{"compound": "BaSrPb2O6", "space_group": "P4mm", "method": "r2SCAN+rVV10", "average DOS within approximately ±0.2 eV of the Fermi level [states/eV per atom]": 0.150}
{"compound": "L12 Fe3Ge", "method": "DFT-LDA", "average DOS within approximately ±0.2 eV of the Fermi level [states/eV per atom]": 0.736, "Fermi velocity averaged over the Fermi surface [10⁵ m/s]": 2.618, "spin polarisation near the Fermi level [%]": -65.85, "max. atomic spin moment ms [μB]": 2.186, "expt.": "ordered moment 2.2 μB (for Fe, by magnetisation measurements)"}
{"compound": "lithium monoarsenide", "space_group": "#123", "method": "GGA-PBE", "average DOS within approximately ±0.2 eV of the Fermi level [states/eV per atom]": 0.255, "ħω_p (directional average) [eV]": 9.189, "in-plane Drude plasma frequency [eV]": 10.80, "Drude plasma frequency for light polarized along c [eV]": 4.468, "directionally averaged resistivity–mean free path product [10⁻¹⁶ Ω m²]": 8.668, "basal-plane resistivity scaling figure of merit (ρ0λ) [10⁻¹⁶ Ω m²]": 6.616}
{"compound": "InGaTe2", "space_group": "C2/m", "method": "r2SCAN meta-GGA", "average DOS within approximately ±0.2 eV of the Fermi level [states/eV per atom]": 0.429}
{"compound": "A15 Ta3Au", "space_group": "#223", "system": "(001) biaxial strain, ε∥ = +1.5%, ε⊥ = 0", "method": "WC", "average DOS within approximately ±0.2 eV of the Fermi level [states/eV per atom]": 1.423}
{"compound": "La2ScV", "space_group": "#25", "method": "PBE+rVV10L", "average DOS within approximately ±0.2 eV of the Fermi level [states/eV per atom]": 1.197, "Fermi velocity averaged over the Fermi surface [10⁵ m/s]": 2.293, "spin polarisation near the Fermi level [%]": -14.82, "max. atomic spin moment ms [μB]": 1.995}
{"compound": "BFO", "space_group": "#161", "system": "-0.5% (0001) biaxial strain", "method": "GGA-PBE", "remark": "not the ground state", "average DOS within approximately ±0.2 eV of the Fermi level [states/eV per atom]": 0.531, "spin polarisation near the Fermi level [%]": -56.57, "max. atomic spin moment ms [μB]": 3.418, "expt.": "unstrained BiFeO3 (R3c): ordered moment 3.75 μB (for Fe)"}
{"compound": "HfLu", "space_group": "P-6m2", "system": "on the lattice of HfZr", "method": "GGA-PBE", "average DOS within approximately ±0.2 eV of the Fermi level [states/eV per atom]": 1.227, "Fermi velocity averaged over the Fermi surface [10⁵ m/s]": 2.905}
{"compound": "CeLaOs4", "space_group": "#216", "method": "r2SCAN+rVV10", "remark": "doubtful", "average DOS within approximately ±0.2 eV of the Fermi level [states/eV per atom]": 0.713}
{"compound": "indium bismuthide", "space_group": "#129", "system": "+1.5% (001) biaxial strain", "method": "GGA-PBE", "average DOS within approximately ±0.2 eV of the Fermi level [states/eV per atom]": 0.322}
{"compound": "AuAlSn2", "space_group": "#164", "system": "at the lattice parameters of AuInSn2", "method": "GGA-PBEsol", "average DOS within approximately ±0.2 eV of the Fermi level [states/eV per atom]": 0.397, "Fermi velocity averaged over the Fermi surface [10⁵ m/s]": 9.396}
{"compound": "LiAlNb2O6", "space_group": "Pmm2", "system": "at 6 GPa", "method": "GGA-PBEsol", "average DOS within approximately ±0.2 eV of the Fermi level [states/eV per atom]": 0.404}
{"compound": "HfTiN2", "space_group": "#187", "method": "DFT-LDA", "average DOS within approximately ±0.2 eV of the Fermi level [states/eV per atom]": 0.264}
{"compound": "ZrTaWN3", "space_group": "#156", "method": "GGA-PBEsol", "average DOS within approximately ±0.2 eV of the Fermi level [states/eV per atom]": 0.434}
{"compound": "TaW2", "space_group": "#139", "method": "r2SCAN meta-GGA", "average DOS within approximately ±0.2 eV of the Fermi level [states/eV per atom]": 0.386, "Fermi velocity averaged over the Fermi surface [10⁵ m/s]": 7.772}
{"compound": "HgI", "space_group": "F-43m", "method": "r2SCAN+D3(BJ)", "average DOS within approximately ±0.2 eV of the Fermi level [states/eV per atom]": 0.818, "Fermi velocity averaged over the Fermi surface [10⁵ m/s]": 3.624, "ΔE relative to I4/mmm [meV atom⁻¹]": 405.9}
{"compound": "zirconium monosulfide", "space_group": "#194", "method": "r2SCAN meta-GGA", "remark": "doubtful", "average DOS within approximately ±0.2 eV of the Fermi level [states/eV per atom]": 0.350, "Fermi velocity averaged over the Fermi surface [10⁵ m/s]": 4.522}
{"compound": "Cu3Au-type PtNi3", "method": "PW91", "average DOS within approximately ±0.2 eV of the Fermi level [states/eV per atom]": 1.510, "spin polarisation near the Fermi level [%]": -68.52, "max. atomic spin moment ms [μB]": 0.696}
{"compound": "tetragonal rutile vanadium dioxide", "method": "GGA-PBEsol", "average DOS within approximately ±0.2 eV of the Fermi level [states/eV per atom]": 0.521, "spin polarisation near the Fermi level [%]": 91.60, "max. atomic spin moment ms [μB]": 0.914}
{"compound": "Ni6CSi2", "space_group": "#189", "method": "WC", "average DOS within approximately ±0.2 eV of the Fermi level [states/eV per atom]": 0.288}
{"compound": "Ru5Pt", "space_group": "#187", "method": "r2SCAN meta-GGA", "average DOS within approximately ±0.2 eV of the Fermi level [states/eV per atom]": 0.873}
{"compound": "FeAs", "space_group": "F-43m", "method": "optB88-vdW", "average DOS within approximately ±0.2 eV of the Fermi level [states/eV per atom]": 0.872, "Fermi velocity averaged over the Fermi surface [10⁵ m/s]": 3.299}
{"compound": "WMo2GeSi5", "space_group": "#8", "method": "DFT-LDA", "average DOS within approximately ±0.2 eV of the Fermi level [states/eV per atom]": 0.096}
{"compound": "MnCuInAl", "space_group": "P4mm", "method": "DFT-LDA", "average DOS within approximately ±0.2 eV of the Fermi level [states/eV per atom]": 0.436, "Fermi velocity averaged over the Fermi surface [10⁵ m/s]": 3.984, "spin polarisation near the Fermi level [%]": 1.91, "max. atomic spin moment ms [μB]": 2.454}